Calculations on W2Ti2CN (space group I-4m2) with r²SCAN yield a volume of 12.4 Å³/atom.
With LDA (VWN), we obtain for ordered Hf0.5Zr0.5RuSb (space group P-4m2) a density of states within about 0.4 eV of the Fermi level of 1.071 states/eV per atom.
Calculations on HfSSe (space group P3m1) (+1% biaxial strain in the (0001) plane) with PET-OMAD-S+D3(BJ) (machine-learned potential) yield a volume of 21.7 Å³/atom.
Calculations on ordered In0.75Ga0.25Te0.25Se0.5S0.25 (space group Pm) with PBEsol (remark: doubtful: it relaxed to a cell whose proportions differ from the given one's by over 8%) yield a hole mass (harmonic mean over directions) of 0.586 m_e, a shear modulus (Hill average) of 20.83 GPa, a Young's modulus (Hill average) of 51.95 GPa, a highest zone-centre vibration of the computed cell of 311.0 cm⁻¹, an energy of mixing from In3GaTeS3 and In3GaTeSe3 in the Pm structure of -1.338 meV/atom and a Poisson's ratio (Hill average) of 0.247.
Calculations on HgAg2GeSe2Te2 (space group Fmm2) (+3% axial strain along [100] at fixed cross-section) with r²SCAN yield a mean distance to the nearest neighbour of 2.575 Å, a shortest distance from Se to its first shell of neighbours of 2.406 Å and a longest distance from Se to its first shell of neighbours of 2.917 Å.
Calculations on Al5P2AsN2 (space group I-4m2) with LDA yield a theoretical smallest direct gap of 1.689 eV.
With r²SCAN, we obtain for ordered Mg0.75Zn0.25O (space group Pmm2) ((001) biaxial strain, ε = +3%) a lattice constant a of 3.584 Å, a lattice constant b of 4.346 Å, a lattice constant c of 5.809 Å, a density of 3.713 g/cm³, a mean distance to the nearest neighbour of 1.999 Å and a shortest distance from Mg to its first shell of neighbours of 1.993 Å.
Calculations on TaW3 (space group Cmcm) with PBEsol yield a density of states within about 0.2 eV of the Fermi level of 0.367 states/eV per atom, a shear modulus (Hill average) of 133.7 GPa, a Young's modulus (Hill average) of 348.3 GPa, a Poisson's ratio (Hill average) of 0.303, a longitudinal speed of sound in a polycrystal of 5.000 km/s and a transverse speed of sound in a polycrystal of 2.659 km/s.
With HISS, we obtain for Hf4N (space group Cmmm) a lowest optical phonon at the zone centre (negative if imaginary) of 38.18 cm⁻¹.
With BEEF-vdW, we obtain for YRa2PO6 (space group Fm-3m) an elastic Debye temperature of 445.8 K.
With PBEsol, we obtain for Tl4Hg2ClF3 (space group C222) a hole mass (harmonic mean over directions) of 1.856 m_e and a highest zone-centre vibration of the computed cell of 235.2 cm⁻¹.
Calculations on AlBN2 (space group Pm) (+1% uniaxial strain along [100]) with r2SCAN+rVV10 (remark: without LO-TO splitting) yield a highest zone-center phonon frequency of 1423 cm-1.
Calculations on V5Mo3 (space group Pmm2) with PET-OMat-S (machine-learned potential) yield a shear modulus (Hill average) of 43.26 GPa, a Young's modulus (Hill average) of 121.1 GPa, a Poisson's ratio (Hill average) of 0.400, a longitudinal speed of sound in a polycrystal of 5.728 km/s, a transverse speed of sound in a polycrystal of 2.342 km/s and an elastic Debye temperature of 325.3 K.
Calculations on TaPt3 (space group Fmmm) with r²SCAN yield a density of states within about 0.4 eV of the Fermi level of 0.399 states/eV per atom and a highest zone-centre vibration of the computed cell of 182.8 cm⁻¹.
Calculations on CuRu2NbW2 (space group P4mm) (same cell size and shape as Ta2NbRu2Cu) with WC yield a density of states within about 0.2 eV of the Fermi level of 1.121 states/eV per atom.
With PET-MAD-S 1.6 (machine-learned potential), we obtain for Zn2CdS3 (space group I-4m2) a mean lattice thermal conductivity at 300 K of 11.46 W/(m K), a lattice thermal conductivity across the c axis at 300 K of 12.70 W/(m K) and a mean lattice thermal conductivity at 300 K with a single isotope of each element of 12.18 W/(m K).
With PBEsol, we obtain for Ru4CrMn3 (space group Im-3m) a net magnetic moment of 1.28 μB/atom.
With r²SCAN, we obtain for AlGa2YAs4 (space group I-42m) a lowest optical phonon at the zone centre (negative if imaginary) of 64.66 cm⁻¹.
Calculations on SnInCu10 (space group C2/m) ((010) biaxial strain, ε = -1.6%) with PET-MAD-S 1.6 (machine-learned potential) yield a volume of 13.0 Å³/atom.
In experiments on MoN (phase not stated) at ambient pressure, the band gap is 0 eV (a metal, no gap). With HSE06, we obtain for MoN (molybdenum mononitride) (space group P63/mmc) (at a pressure of 3 GPa) a theoretical band gap of 0.00 eV.
With AK13, we obtain for NaO2Cl (space group C2/c) (+0.5% uniaxial strain along [001]) a mean electronic relative permittivity of 2.226 and a long-wavelength refractive index (mean over directions) of 1.492.
As measured, CuGaTe2 (I-42d) has a density of 5.99 g/cm³ (chalcopyrite) and a = 6.013, c = 11.93 Å (chalcopyrite, 298 K). Calculations on chalcopyrite CuGaTe2 (space group I-42d) with r²SCAN yield a density of 5.900 g/cm³, a mean distance to the nearest neighbour of 2.590 Å, a lattice constant a of 6.032 Å, a lattice constant c of 12.02 Å and a mean distance from Te to its 4 nearest neighbours of 2.609 Å.
With PET-MAD-S 1.6 (machine-learned potential), we obtain for RuMo2 (space group I4/mmm) a formation energy of 0.11 eV/atom.
Calculations on ZrS3 (zirconium trisulfide) (space group P21/m) ([100] axis strained uniaxially by -1%) with PET-OMat-S+D3(BJ) (machine-learned potential) yield a lowest optical phonon at the zone centre (negative if imaginary) of 72.45 cm⁻¹.
With HSE06, we obtain for AlB2 (aluminum diboride) (space group P6/mmm) a density of states within about 0.4 eV of the Fermi level of 0.105 states/eV per atom.
With r²SCAN, we obtain for PtSiGe (space group Pmn21) a formation energy of -0.38 eV/atom.
With MS1, we obtain for Bi4Mg5Ca (space group P-3m1) (remark: doubtful: the gap is so narrow that the bands may be crossed or inverted) a theoretical band gap of 0.12 eV.
Calculations on InTi2ScC (space group P4/mmm) with LDA yield a density of states within about 0.2 eV of the Fermi level of 0.651 states/eV per atom.
Calculations on AuCaF5 (space group P-1) ((001) biaxial strain, ε = +0.5%) with PBEsol yield a volume of 17.6 Å³/atom.
Measurements on SrTiO3 (I4/mcm) find a volume of 11.84 Å³/atom (diffraction). With PBEsol+U+D3(BJ)-ATM, we obtain for tetragonal SrTiO3 (space group I4/mcm) a volume of 11.6 Å³/atom.
With mBJ, we obtain for Tl2ZnCl2 (space group I4/mmm) (remark: doubtful) a hole mass (harmonic mean over directions) of 1.051 m_e.
With HLE17, we obtain for ordered Na0.5Li0.5BeSb (space group P-3m1) a theoretical smallest direct gap of 1.733 eV.